{"compound": "NbI₃F₂", "space_group": "P2₁/m", "method": "r²SCAN+D4", "atomic volume [Å³ per atom]": 31.7}
{"compound": "Li₂BaAs₂", "space_group": "Immm", "method": "HSEsol", "atomic volume [Å³ per atom]": 21.8}
{"compound": "cesium hexafluoroscandate", "space_group": "P2₁/c", "method": "DFT (r2SCAN)", "atomic volume [Å³ per atom]": 22.1}
{"compound": "SiPH₆Br", "space_group": "R3", "method": "r²SCAN+D4", "atomic volume [Å³ per atom]": 16.9}
{"compound": "TiTe₂O₆", "space_group": "P2₁/c", "method": "DFT (r2SCAN)", "atomic volume [Å³ per atom]": 13.2}
{"compound": "LaPtTe", "space_group": "P6₃/mmc", "method": "r²SCAN+rVV10", "atomic volume [Å³ per atom]": 25.3}
{"compound": "IrPt₃Zn₄", "space_group": "I4/mmm", "method": "DFT (r2SCAN)", "atomic volume [Å³ per atom]": 13.9}
{"compound": "GdRu", "space_group": "Pm-3m", "method": "DFT (r2SCAN)", "atomic volume [Å³ per atom]": 19.9}
{"compound": "LiCo₂S₄", "space_group": "Fd3̄m", "method": "DFT (r2SCAN)", "atomic volume [Å³ per atom]": 15.6}
{"compound": "NiCr(CN₂)₂", "space_group": "Pnnm", "method": "r²SCAN+rVV10", "atomic volume [Å³ per atom]": 9.9}
{"compound": "CaHf₂SnO₆", "space_group": "Pmn2₁", "method": "DFT-PBE", "atomic volume [Å³ per atom]": 13.6}
{"compound": "Fe₇PdN", "space_group": "I4̄m2", "method": "DFT (r2SCAN)", "atomic volume [Å³ per atom]": 11.8}
{"compound": "KMn₅O₁₀", "space_group": "P2₁/c", "method": "r²SCAN+U", "atomic volume [Å³ per atom]": 14.8}
{"compound": "Cs₃Fe₄O₈", "space_group": "P4̄", "method": "r²SCAN+U", "atomic volume [Å³ per atom]": 19.1}
{"compound": "Na2Li3(N3)5", "space_group": "C2/m", "method": "DFT (r2SCAN)", "atomic volume [Å³ per atom]": 12.1}
{"compound": "Ca₂ThI₆", "space_group": "P3m1", "method": "r²SCAN+rVV10", "atomic volume [Å³ per atom]": 38.6}
{"compound": "lithium bromide", "space_group": "F4̄3m", "method": "DFT-PBE", "atomic volume [Å³ per atom]": 25.6, "experimental value": "LiBr (Fm-3m): volume 20.81 Å³/atom (diffraction)"}
{"compound": "lithium tungstate-IV", "method": "DFT (r2SCAN)", "atomic volume [Å³ per atom]": 10.3, "experimental value": "volume 10.36 Å³/atom (diffraction)"}
{"compound": "Ti₂FeOs", "space_group": "Fm3̄m", "method": "DFT (r2SCAN)", "atomic volume [Å³ per atom]": 13.8}
{"compound": "Ba₃TiWO₈", "space_group": "R3m", "method": "DFT (r2SCAN)", "atomic volume [Å³ per atom]": 16.9}
{"compound": "Li₂WS₄", "space_group": "I4̄2m", "method": "DFT (r2SCAN)", "atomic volume [Å³ per atom]": 24.7}
{"compound": "NaFeAsO₄", "space_group": "P1", "method": "r²SCAN+U", "atomic volume [Å³ per atom]": 14.0}
{"compound": "Mn₂CoGa", "space_group": "F4̄3m", "method": "DFT (r2SCAN)", "atomic volume [Å³ per atom]": 12.7}
{"compound": "Rb₂NiO₃", "space_group": "P1̄", "method": "r²SCAN+U", "atomic volume [Å³ per atom]": 19.1}
{"compound": "spinel magnesium indium oxide", "method": "DFT (r2SCAN)", "atomic volume [Å³ per atom]": 12.8}
{"compound": "Y3Ir2PdSn3", "space_group": "P-62m", "method": "DFT (r2SCAN)", "atomic volume [Å³ per atom]": 21.2}
{"compound": "MgCuBe", "space_group": "Imma", "method": "DFT-PBE", "atomic volume [Å³ per atom]": 13.0}
{"compound": "Ti₂VO₆", "space_group": "C2/m", "method": "r²SCAN+U+rVV10", "atomic volume [Å³ per atom]": 10.7}
{"compound": "RuVO4", "space_group": "I41md", "method": "DFT (r2SCAN)", "atomic volume [Å³ per atom]": 10.1}
{"compound": "copper manganite", "space_group": "I4₁/amd", "method": "r²SCAN+U", "atomic volume [Å³ per atom]": 10.6, "experimental value": "CuMn2O4 (Fd-3m): volume 10.25 Å³/atom (diffraction)"}
{"compound": "ScHf₄Ga₄Sb", "space_group": "Pmmn", "method": "DFT (r2SCAN)", "atomic volume [Å³ per atom]": 19.8}
{"compound": "L21 Ni₂NbAl", "method": "DFT-PBE", "atomic volume [Å³ per atom]": 13.5}